compound	space group	case	theory	remark	result	experiment
In2Al4Sb3As3	P3m1	-	HSEsol	-	computed smallest direct gap 0.373 eV; hole mass (harmonic mean over directions) 0.193 m_e	-
calcium tin selenide (Ca₃SnSe₄)	Cmmm, no. 65	-	optB88-vdW	-	hole mass (harmonic mean over directions) 0.618 m_e	-
scandium barium tantalum oxide (ScBa₂TaO₆)	Amm2, no. 38	-	RS-DDH	-	computed band gap 3.33 eV	ScBa2TaO6 (Fm-3m): band gap 4.66 eV (powder, diffuse reflectance)
Y3CuZn2	P4/mmm	-	MACE-MPA-0 (machine-learned potential)	-	elastic constant C44 41.25 GPa; Poisson's ratio (Hill average) 0.276; longitudinal speed of sound in a polycrystal 4.284 km/s; transverse speed of sound in a polycrystal 2.382 km/s; elastic Debye temperature 280.5 K	-
strontium calcium gold antimonide (SrCaAuSb)	F4̄3m, no. 216	-	WC	-	hole mass (harmonic mean over directions) 0.117 m_e	-
alpha-V₂O₅	-	+4.5% uniaxial deformation along [010], cell otherwise fixed	PBE0	doubtful: it relaxed to a cell whose proportions differ from the given one's by over 8%	computed band gap 4.50 eV	unstrained V2O5 (layered bulk V2O5, Pmmn): optical gap 2.35 eV (optical measurement from earlier literature)
bismuth copper oxide (BiCuO₄)	Cmmm, no. 65	-0.5% isotropic strain within the (001) plane	HISS	doubtful: it relaxed to a cell whose proportions differ from the given one's by over 8%	density of states within about 0.2 eV of the Fermi level 0.144 states/eV per atom; energy relative to the unstrained cell 0.517 meV/atom; mean in-plane stress, positive in tension -1.611 GPa	-
CaLa2Zn	P4/mmm	+0.8% biaxial strain in the (100) plane	PET-OMat-S (machine-learned potential)	without LO-TO splitting	highest zone-center phonon frequency 133 cm-1	-
Cs2H2FCl3	Fmm2	-	vdW-DF3-opt2	-	formation energy -1.68 eV/atom	-
lanthanum yttrium lutetium oxide (LaY₂LuO₆)	P3m1, no. 156	-	WC	doubtful	mean electron effective mass 1.59 m_e	-
In2Al2NSb3	P3m1	-	r2SCAN	-	lowest optical phonon at the zone centre (negative if imaginary) 31.15 cm⁻¹	-
3R-NbSe₂	R3m, no. 160	-1% isotropic strain within the (0001) plane	rVV10	without LO-TO splitting	highest zone-center phonon frequency 270 cm-1	-